crystal; space group; theory; mean atomic volume [Å^3/atom]; experiment
BaLaRh; P-3m1; GGA-PBE; 40; -
monoclinic Sn2OF5; C2/m, monoclinic; GGA-PBE; 15; volume = 14.19 Å³/atom (293 K, diffraction)